DFT results

Calculations on 2H-YCuO2 (space group P63/mmc) (-3% biaxial strain in the (0001) plane) with G0W0+BSE yield a 50th-percentile optical transition energy of 6.025 eV.

Calculations on tetragonal Cs3NbO8 (space group I-42m) with DFT-HSE06 yield a volume per atom of 19.6 Å³ per atom.

As measured, As2S3 (amorphous) has an optical gap of 2.22 eV. With mTASK, we obtain for anorpiment (arsenic trisulfide) a theoretical bandgap energy of 2.87 eV.

In experiments on unstrained CuMnO2 (triclinic, magnetically ordered, P-1), the ordered moment is 3.05 μB (powder, for Mn, earlier neutron diffraction). With DFT-r2SCAN, we obtain for triclinic CuMnO2 (space group P-1) ((001) plane strained biaxially by -2%) a reciprocal of the direction-averaged inverse hole effective mass of 2.051 m_e, a maximum site-projected spin moment of 3.671 μB, an energy difference ΔE with respect to the unstrained lattice of 6.635 meV/atom and a mean in-plane stress (negative in compression) of -4.370 GPa.

With DFT-r2SCAN, we obtain for tetragonal Sr2Pd3ZnGa4 (space group P-4m2) a ΔEf of -0.66 eV per atom.

With DFT-PBEsol, we obtain for monoclinic LiAuH2S2 (space group Pm) (3 GPa) an effective mass of electrons of 0.22 m_e.

With DFT-r2SCAN, we obtain for In3Ga2As3Sb2 (space group Imm2) a volume per atom of 28.7 Å³ per atom.

With optB88-vdW, we obtain for orthorhombic NiAg (space group Pmma) (ISPIN = 1) (remark: doubtful: it includes the strain energy of another functional's geometry) a total energy relative to the FM-initialised calculation of 3.68 meV per Ni atom.

Calculations on tetragonal SrGeTe2 (space group P4/mmm) with r²SCAN+SOC yield a theoretical Eg (direct) of 0.873 eV.

With DFT-r2SCAN, we obtain for trigonal Au3Ag6Sn2Bi (space group P3m1) a DOS within ~0.4 eV of EF of 0.300 states/eV per atom.

Calculations on PdS6Br2 (space group P-1) (+0.5% uniaxial strain along [001]) with DFT-HSE06 yield a theoretical bandgap energy of 1.96 eV.

Calculations on Sc4Sb2SiP (space group P-3m1) with DFT-r2SCAN yield an elastic stiffness constant C33 of 132.8 GPa, an elastic stiffness constant C44 of 66.93 GPa, an isotropic Poisson ratio (VRH) of 0.301, a longitudinal wave velocity of the polycrystalline aggregate of 5.329 km/s, a transverse wave speed cT in a polycrystalline solid of 2.843 km/s and a ΘD (elastic) of 335.2 K.

Calculations on Co4Al3Ge (space group Pmmm) with DFT-PBEsol yield a volume per atom of 11.4 Å³ per atom.

Calculations on rhombohedral Sn7S5Se2 (space group R-3m) with PET-OMat-S (machine-learned potential) yield a VRH shear modulus G of 24.00 GPa, a Young's modulus E in the Hill approximation of 62.57 GPa, an elastic stiffness constant C11 of 85.00 GPa, an elastic stiffness constant C12 of 31.44 GPa, an elastic stiffness constant C13 of 44.18 GPa and an elastic stiffness constant C33 of 68.18 GPa.

Measurements on unstrained Fe (Im-3m) find a band gap of 0 eV (a metal, no gap). Calculations on hcp Fe (space group P63/mmc) (+2% uniaxial strain along [1-100]) with DFT-HSE06 yield a theoretical bandgap energy of 0.00 eV.

With DFT-PBEsol, we obtain for LiMgSeH (space group R-3m) a reciprocal of the direction-averaged inverse hole effective mass of 0.679 m_e.

Calculations on tetragonal Cu2AuInTiSe4 (space group P-42m) with PBEsol+SOC yield a theoretical bandgap energy of 1.01 eV.

Calculations on Zr4Ti4ZnAg3 (space group I4mm) with SevenNet-l3i5 (machine-learned potential) (remark: without LO-TO splitting) yield a highest optical phonon frequency at Γ of 205 cm^-1.

With DFT-r2SCAN, we obtain for orthorhombic Fe2Pd7 (space group Fmmm) (AFM stacking of FM (110) layers) (remark: doubtful: it includes the strain energy of another functional's geometry) a ΔE relative to the FM-initialized calculation of 81.71 meV per Fe atom.

With DFT-HSE06, we obtain for hexagonal ordered TiP0.5Sb0.5 (space group P63/mmc) a theoretical bandgap energy of 0.00 eV.

Calculations on trigonal ordered Rb0.5K2.5P (space group P3m1) with HSEsol (remark: doubtful) yield a reciprocal of the direction-averaged inverse hole effective mass of 1.554 m_e.

Calculations on monoclinic CsCuAs (space group C2/m) ((100) plane strained biaxially by -1%) with DFT-r2SCAN yield a DOS within ~0.2 eV of EF of 0.618 states/eV per atom.

With PET-OMat-S (machine-learned potential), we obtain for rhombohedral W2Co3Cu (space group R-3m) (lattice fixed to that of Nb2Co3Cu) a bulk modulus B of 203 GPa.

Calculations on tetragonal Li2MnSnSe4 (space group I-4) ((110) plane strained biaxially by -1.5%) with DFT-HSE06 yield a magnetization M of 0.00 μ_B/atom.